DFT results

crystal, space group, case, method, remark, result, experiment
IrCo11, P-62m, -, PBEsol+DMFT, -, highest long-lived on-site d-electron moment in the paramagnetic (PM) phase 0.810 μ_B; largest instantaneous d-shell moment m_inst 1.638 μ_B; quasiparticle mass renormalization 2.043, -
InAlS2Se, "Cmc21, #36", -, LDA, -, hole eff. mass (directional harmonic avg.) 0.872 m_0, -
Zn3Se2Te, "P3m1, #156", -, HSEsol, -, calculated band gap 1.3 eV, -
Li3PO4, P-43m, -, r²SCAN, -, calculated minimum direct band gap 7.154 eV, "Li3PO4 (Pnma): optical gap = 8.37 eV (single crystal, 78 K, optical absorption edge at K = 100 cm-1)"
C23H12F3NO6S4, "P-1, #2", pressurized to 2 GPa, HSE06+D3(BJ), doubtful: the cell isn't fully relaxed, effective mass of electrons 4.10 m_0, -
rock-salt GeSe, "Fm-3m, #225", pressurized to 2 GPa, r2SCAN+rVV10, -, length of lattice vector a 5.538 Å; mass per unit volume 5.929 g/cc; nearest-neighbor distance averaged over all atoms 2.769 Å; minimum pair distance r_min around Ge sites 2.769 Å, "GeSe (high-temperature cubic B1, Fm-3m) at ambient pressure: a = 5.73 Å; GeSe (orthorhombic, Pnma) at ambient pressure: density = 5.6 g/cm³ (298 K)"
Ca4HfZr3S12, "Pm, #6", -, MACE-MPA-0 (machine-learned potential), without LO-TO splitting, highest Γ-point phonon frequency 349 1/cm, -
InAlSe2, "Cm, #8", -, HSE06, -, calculated minimum direct band gap 1.590 eV, -
In5Al2As3Sb4, "R3m, #160", -, PET-OMAD-S (machine-learned potential), -, GH 21.97 GPa; Young's modulus (Voigt–Reuss–Hill average) 57.09 GPa; elastic constant C11 81.98 GPa; elastic constant C12 31.50 GPa; elastic constant C13 28.28 GPa; elastic constant C33 86.82 GPa, -
Ga4AlInN6, "Cmmm, #65", uniaxially strained by -1.6% along [001], HSE06, -, V/N 10 Å³ per atom, -
Y2Pt3PdGa2, "P3m1, #156", -, MACE-MPA-0 (machine-learned potential), without LO-TO splitting, highest Γ-point phonon frequency 183 1/cm, -
Cs2PdO2, "Immm, #71", lattice fixed to that of Rb2PdO2, MACE-MPA-0 (machine-learned potential), -, bulk elastic modulus 73 GPa, -
Zr2IrGa3, "R-3m, #166", -, PET-OMat-S (machine-learned potential), -, elastic constant C44 80.87 GPa; Voigt-Reuss-Hill Poisson ratio ν_VRH 0.279; longitudinal acoustic velocity (polycrystalline average) 4.959 km s⁻¹; aggregate shear-wave velocity VS 2.745 km s⁻¹; θD from elastic constants 353.2 K, -
CoFe8Pd3, P2/m, -, EAM (force field), -, lowest zone-center optical phonon frequency (negative if imaginary) 64.39 1/cm, -
AuAg4In, Cmmm, -, r²SCAN, -, "near-Fermi-level density of states (DOS, window half-width ≈ 0.2 eV) 0.271 states/eV per atom; GH 27.02 GPa; Young's modulus (Voigt–Reuss–Hill average) 74.53 GPa; Voigt-Reuss-Hill Poisson ratio ν_VRH 0.379; longitudinal acoustic velocity (polycrystalline average) 3.486 km s⁻¹; aggregate shear-wave velocity VS 1.538 km s⁻¹", -
CoB2PbO6, "R-3, #148", -, PET-OMat-S (machine-learned potential), without LO-TO splitting, highest Γ-point phonon frequency 1183 1/cm, -